First-principles data

We ran r2SCAN+rVV10 on La2Y4Sn3O2 (I4/mmm) and found that its E_f is -1.79 eV atom⁻¹.
When the (001) surface of Pd5AuAl6 intermetallic (P2/m, No. 10) (13.0 Å thick layer) is calculated with GGA-PBEsol, the E_vac − EF is 4.81 eV.
We ran LDA on TiTaNi2Si4 (titanium tantalum nickel silicide) (Pmm2, No. 25) and found that its calculated VBM–CBM gap is 0.00 eV.
We ran r²SCAN on P substituting for Se in Cd8SeTe7 (P3m1) (1 in 4) and found that its lattice parameter along the a axis is 4.583 Å, its length of lattice vector c is 30.17 Å, its average distance from the dopant site to its 4 nearest neighbors is 2.539 Å and its volume change per atom is -0.452 %.
We ran r²SCAN on Ge on the As site (Ge_As) (site 6 of 8) in ordered In0.375Ga0.125Al0.5As (Pm, No. 6) (on 1 of 16 sublattice sites) and found that its lattice parameter along the a axis is 8.262 Å, its unit-cell parameter b is 4.116 Å, its length of lattice vector c is 12.41 Å, its average distance from the dopant site to its 4 nearest neighbors is 2.468 Å and its volume change per atom is 0.351 %.
When Bi on the Pb site (Bi_Pb) (site 1 of 4) in Pb7S5Se2 (C2/m, No. 12) (on 1 of 21 sublattice sites) is calculated with SG4 (remark: doubtful: it includes the strain energy of another functional's geometry), the energy of substitution is 0.76 eV.
When the (10-10) surface of MgZrSe2 (P63/mmc) (9.6 Å film) is calculated with SG4 (remark: doubtful: it includes the strain energy of another functional's geometry), the surface energy γ is 1.09 J m⁻².
We ran HSE on S on the C site (S_C) (site 2 of 5) in 15R-silicon carbide (on 1 of 35 sublattice sites) (remark: doubtful: it includes the strain energy of another functional's geometry) and found that its energy of substitution is 4.36 eV.
We ran GGA-PBEsol on the (100) surface of Au13Cu2 (P-1) (9.9 Å film) and found that its surface energy γ is 1.23 J m⁻².
We ran SevenNet-l3i5 (machine-learned potential) on a neutral Rh vacancy (V_Rh) in LaZnRhGe2 (lanthanum zinc rhodium germanide) (I-4m2, No. 119) (relative to the pure elements, supercell of 25 atoms) and found that its energy of formation is 1.25 eV.
When Al on the Si site (Al_Si) in AsS2Sc4Si (P2/m, No. 10) (on 1 of 4 sublattice sites) is calculated with HSE, the electronic density of states near the Fermi level (within about 0.4 eV) is 0.239 states/eV per atom.
Experiment gives bulk Sb2SeTe2 (R-3m) a band gap of 0.34 eV (296 K, optical transmission). We ran HSE12s on an ultrathin sheet of Sb2SeTe2 (P2_1/m, No. 11) (3L) and found that its calculated minimum vertical band gap is 0.691 eV.
We ran MS-PBEl on the (11-20) surface of Au2Sb (gold antimonide) (P6_3/mmc, No. 194) (4.2 Å thick layer) (remark: doubtful) and found that its E_vac − EF is 4.70 eV.
We ran TPSS on Cl2HgO2Pb2 (C2/m, No. 12) and found that its calculated minimum vertical band gap is 2.384 eV.
Measurements on bulk NOTa (phase not stated) find a band gap of 2.4 eV (approximate). When the (100) surface of NOTa (I4_1md, No. 109) (7.8 Å thick layer) is calculated with HSEsol+SOC, the calculated VBM–CBM gap is 3.04 eV.
We ran HSE on neutral As on the Al site (As_Al) (site 1 of 5) in Al5As5GaSb (P3m1, No. 156) (48-atom simulation cell) and found that its calculated largest energy gap near the Fermi level is 0.350 eV, its calculated HOMO-LUMO gap is 0.350 eV, its total spin moment per cell is 0.000 μ_B and its highest spin moment of any atom is 0.000 μ_B.
When NbV5IrAu (Pmm2) is calculated with LDA, the electronic density of states near the Fermi level (within about 0.4 eV) is 1.125 states/eV per atom.
When a neutral interstitial Cu atom (Cu_i) in In2AlN3 (indium aluminum nitride) (Cm, No. 8) (relative to the pure elements, supercell of 36 atoms) is calculated with GGA-PBEsol, the energy of formation is 3.49 eV.
When a neutral Ti vacancy (V_Ti) (site 2 of 2) in ordered TiTa0.25Nb0.75C2 (C2/m, No. 12) (48-atom simulation cell) is calculated with r²SCAN, the electronic density of states near the Fermi level (within about 0.4 eV) is 0.262 states/eV per atom.
We ran r²SCAN on Cs2F2I4Ru (I4/mmm, No. 139) and found that its V/N is 40.2 Å³ per atom.
When the (110) surface of MgHf2Ir3 intermetallic (P4/mmm, No. 123) (4.4 Å thick layer) is calculated with HSE (remark: doubtful: it includes the strain energy of another functional's geometry), the surface energy γ is 1.88 J m⁻².
We ran HSE12s on the (100) surface of MnNi2Zn intermetallic (I4/mmm, No. 139) (7.5 Å thick layer) and found that its calculated VBM–CBM gap is 0.00 eV.
When a neutral K vacancy (V_K) in ordered Cs1.5K0.5S (P-4m2, No. 115) (relative to the pure elements, supercell of 24 atoms) is calculated with PET-OMat-S (machine-learned potential), the energy of formation is 1.66 eV.
We ran GGA-PBEsol on Br on the Se site (Br_Se) (site 3 of 3) in ordered Cd0.4Hg0.6Se0.6Te0.4 (Cm, No. 8) (on 1 of 9 sublattice sites) and found that its calculated HOMO-LUMO gap is 0.000 eV.
When the (11-20) surface of IrF3 (iridium trifluoride) (R-3c, No. 167) (12.4 Å thick layer) is calculated with r2SCAN+SOC, the electron affinity is 6.09 eV.
When the (100) surface of Cs2CuAuCl2Br4 (I4/mmm) (14.9 Å film) is calculated with GGA-PBEsol, the ionization potential (IP) is 5.92 eV.
When Fe on the Mn site (Fe_Mn) in Li2MnSiO4 (lithium manganese orthosilicate) (Pmn2_1, No. 31) (on 1 of 4 sublattice sites) is calculated with RS-DDH (remark: doubtful), the calculated largest energy gap near the Fermi level is 4.818 eV.
When a neutral O interstitial in Ti5TaC5 (P-1) (33-atom cell, from the pure elements) is calculated with LDA (remark: doubtful: it includes the strain energy of another functional's geometry), the energy of formation is -6.38 eV.
We ran mBEEF on the (001) surface of Ti2Ga (Cmcm) (4.5 Å film) and found that its calculated VBM–CBM gap is 0.00 eV.
When Ag2CdGeS3Te (P1, No. 1) is calculated with PET-OMat-S (machine-learned potential), the bulk modulus K is 44 GPa.
When P on the C site (P_C) in CLaO (C2/m, No. 12) (on 1 of 8 sublattice sites) is calculated with r2SCAN+D3(BJ)-ATM, the energy of substitution is 1.29 eV.
When a neutral Li interstitial in SnGe6Si9 (Pm) (32-atom cell, from the pure elements) is calculated with GGA-PBEsol, the energy of formation is -0.04 eV.